Calculated properties

Task: estimate the PBEsol result for strontium-site scandium (Sc_{Sr}) in tetragonal strontium titanium oxide in I4/mcm, no. 140 (on 1 of 8 sublattice sites).
Answer: lattice constant a 5.456 Å, c lattice constant 7.777 Å, average bond length at the dopant site (12 nearest neighbors) 2.661 Å and volumetric strain based on volume per atom -1.519 %

Q: What does r2SCAN give for nitrogen-site carbon (C_{N}) (site 1 of 3) in In2Al2N3P in Pm, no. 6 (on 1 of 12 sublattice sites)?
A: The lattice constant a is 5.915 Å, the unit cell dimension b is 3.302 Å, the c lattice constant is 6.098 Å, the average bond length at the dopant site (4 nearest neighbors) is 2.070 Å and the volumetric strain based on volume per atom is -0.966 %.

Task: estimate the PBEsol result for manganese-site copper (Cu_{Mn}) in MnPtNi2 in I-4m2, no. 119 (on 1 of 8 sublattice sites).
Answer: lattice constant a 3.623 Å, c lattice constant 7.296 Å, average bond length at the dopant site (12 nearest neighbors) 2.572 Å and volumetric strain based on volume per atom -0.146 %

Q: What does PBEsol give for a (001) slab of MgV5Ru6 (~13 Å slab cut parallel to the {110} planes of the cubic parent structure)?
A: The lattice constant a is 4.219 Å, the unit cell dimension b is 5.969 Å, the average nearest-neighbour interatomic distance is 2.515 Å and the vertical height h between the lowest and highest atoms is 10.68 Å.

Q: What does PBEsol give for dicobalt silicide in Pnma, no. 62?
A: The lattice constant a is 4.808 Å, the unit cell dimension b is 3.670 Å and the c lattice constant is 6.972 Å.
Experiment gives it a = 4.906, b = 3.729, c = 7.09 Å (powder, Guinier X-ray diffraction, on the paper's own axes).

Q: What does r2SCAN give for cadmium-site silver (Ag_{Cd}) (site 3 of 3) in CdHgSeTe in Cm, no. 8 (16.7% Ag doping)?
A: The lattice constant a is 19.70 Å, the unit cell dimension b is 4.471 Å, the c lattice constant is 8.915 Å, the average bond length at the dopant site (4 nearest neighbors) is 2.734 Å and the volumetric strain based on volume per atom is -1.154 %.

Q: What does PBEsol give for titanium-site manganese (Mn_{Ti}) in Ti2MoBi in P4/mmm, no. 123 (on 1 of 16 sublattice sites)?
A: The lattice constant a is 3.428 Å, the c lattice constant is 5.982 Å, the average bond length at the dopant site (14 nearest neighbors) is 3.030 Å and the volumetric strain based on volume per atom is -0.303 %.

Task: estimate the r2SCAN result for Sr2AsI in R-3m, no. 166.
Answer: lattice constant a 4.614 Å and c lattice constant 23.54 Å

Task: estimate the r2SCAN result for tin-site antimony (Sb_{Sn}) in Nb3Mo3SnGe in R3, no. 146 (on 1 of 4 sublattice sites).
Answer: lattice constant a 7.226 Å, c lattice constant 8.868 Å, average bond length at the dopant site (12 nearest neighbors) 2.866 Å and volumetric strain based on volume per atom -0.103 %

Q: What does PBEsol give for lanthanum-site gadolinium (Gd_{La}) (site 1 of 2) in CaLa5S8 in I-4, no. 82 (on 1 of 10 sublattice sites)?
A: The lattice constant a is 8.548 Å, the c lattice constant is 8.595 Å, the average bond length at the dopant site (8 nearest neighbors) is 2.920 Å and the volumetric strain based on volume per atom is -0.914 %.

Q: What does r2SCAN+D3(BJ) give for gallium monosulfide in C2/m, no. 12?
A: The lattice constant a is 16.00 Å, the unit cell dimension b is 3.579 Å, the c lattice constant is 9.395 Å, the ρ is 3.886 g/cm3, the average nearest-neighbour interatomic distance is 2.330 Å and the interaxial angle β in the conventional cell is 104.1 deg.
Experimentally, GaS (hexagonal (lamellar), P63/mmc) has a density of 3.86 g/cm³.

Q: What does r2SCAN give for zinc-blende InSb in F-43m?
A: The lattice constant a is 6.555 Å.
Experimentally, it has a = 6.479 Å (298 K).

Q: What does r2SCAN give for Al substituting for Si (site 2 of 2) in Mg3Y2Si3N8 in Pm (1 in 6)?
A: The lattice constant a is 4.887 Å, the unit cell dimension b is 6.485 Å, the c lattice constant is 6.167 Å, the average bond length at the dopant site (4 nearest neighbors) is 1.884 Å and the volumetric strain based on volume per atom is 0.969 %.

Task: estimate the r2SCAN result for W substituting for Ti in Ti4Cu3O12 in Im-3 (1 in 8).
Answer: lattice constant a 7.333 Å, average bond length at the dopant site (6 nearest neighbors) 1.922 Å and volumetric strain based on volume per atom 0.911 %

Q: What does r2SCAN give for phosphorus-site antimony (Sb_{P}) (site 3 of 3) in Na2Ge3P3 in P-1, no. 2 (on 1 of 18 sublattice sites)?
A: The lattice constant a is 3.640 Å, the unit cell dimension b is 9.048 Å, the c lattice constant is 11.38 Å, the average bond length at the dopant site (3 nearest neighbors) is 2.641 Å and the volumetric strain based on volume per atom is 1.180 %.

Task: estimate the r2SCAN+D3(BJ) result for TiSn2Se6 in C2/m, no. 12.
Answer: lattice constant a 13.85 Å, unit cell dimension b 3.738 Å, c lattice constant 9.063 Å, ρ 5.578 g/cm3, average nearest-neighbour interatomic distance 2.635 Å and interaxial angle β in the conventional cell 105.5 deg

Task: estimate the r2SCAN result for Hf2ZrNi2Si3 in C2/m, no. 12.
Answer: lattice constant a 9.832 Å, unit cell dimension b 3.839 Å and c lattice constant 12.90 Å

Task: estimate the r2SCAN result for Ta3Nb4Rh in P4/mmm, no. 123.
Answer: lattice constant a 3.270 Å, c lattice constant 13.06 Å, ρ 12.10 g/cm3, average nearest-neighbour interatomic distance 2.818 Å and closest atom–atom distance 2.789 Å

Task: estimate the PBEsol result for FeCo3 in R-3m, no. 166.
Answer: lattice constant a 2.465 Å and c lattice constant 24.15 Å

Q: What does r2SCAN give for rubidium-site barium (Ba_{Rb}) in Rb2NiBr5 in I4mm, no. 107 (on 1 of 8 sublattice sites)?
A: The lattice constant a is 7.531 Å, the c lattice constant is 9.720 Å, the average bond length at the dopant site (10 nearest neighbors) is 3.476 Å and the volumetric strain based on volume per atom is 0.110 %.

Q: What does r2SCAN+D3(BJ) give for Sb substituting for Sn (site 2 of 2) in HfNbSn2S8 in P3m1 (1 in 6)?
A: The lattice constant a is 3.591 Å, the c lattice constant is 23.81 Å, the average bond length at the dopant site (6 nearest neighbors) is 2.597 Å and the volumetric strain based on volume per atom is 0.224 %.

Task: estimate the r2SCAN result for Si substituting for In (site 1 of 7) in In7N3P3As in Cm (7.14% Si).
Answer: lattice constant a 12.80 Å, unit cell dimension b 3.908 Å, c lattice constant 11.66 Å, average distance from the dopant atom to the nearest neighboring atom 1.752 Å and volumetric strain based on volume per atom -1.840 %

Q: What does PBEsol give for silicon-site gallium (Ga_{Si}) in UNi2Si2 in Fmmm, no. 69 (on 1 of 12 sublattice sites)?
A: The lattice constant a is 5.545 Å, the unit cell dimension b is 5.540 Å, the c lattice constant is 9.400 Å, the average bond length at the dopant site (5 nearest neighbors) is 2.372 Å and the volumetric strain based on volume per atom is 0.714 %.

Task: estimate the r2SCAN result for platinum-site aluminum (Al_{Pt}) in TiPtSi in Pnma, no. 62 (on 1 of 8 sublattice sites).
Answer: lattice constant a 6.325 Å, unit cell dimension b 3.803 Å, c lattice constant 7.376 Å, average bond length at the dopant site (12 nearest neighbors) 2.741 Å and volumetric strain based on volume per atom 0.062 %